{"compound": "monoclinic C₁₄H₂₄N₂NiO₁₅P₄", "space_group": "C2/c", "system": "at 1 GPa", "method": "r²SCAN+rVV10", "lowest optical phonon at the zone centre (negative if imaginary) [cm⁻¹]": 49.28}
{"compound": "tetragonal Mg₂Pb₂SSe₃", "space_group": "P4mm", "system": "+3% (110) biaxial strain", "method": "HSE06", "calculated band gap [eV]": 1.38}
{"compound": "Cu3AsS4", "space_group": "I-42m", "system": "+2.4% biaxial strain in the (100) plane, other dimensions held", "observed": "unstrained Cu3AsS4 (I-42m): band gap = 1.2 eV", "method": "PBEsol", "calculated band gap [eV]": 0.00}
{"compound": "monoclinic Ga₂Mg₃P₄", "space_group": "C2/c", "system": "at 6 GPa", "method": "PBE0", "calculated band gap [eV]": 1.90}
{"compound": "monoclinic cerium niobate", "method": "HSE06", "net magnetic moment [μB/atom]": 0.17}
{"compound": "tetragonal In₂Sc₂Al₃N₇", "space_group": "I4/mmm", "system": "-1.5% (001) biaxial strain", "method": "LDA", "calculated smallest direct gap [eV]": 0.612}
{"compound": "orthorhombic Mn₃ZrHfGe₄", "space_group": "Fmm2", "method": "PBEsol", "calculated band gap [eV]": 0.00}
{"compound": "monoclinic Rh₄V₄As₃P", "space_group": "Pm", "method": "PET-OMat-S (machine-learned potential)", "remark": "without LO-TO splitting", "highest zone-center phonon frequency [cm-1]": 391}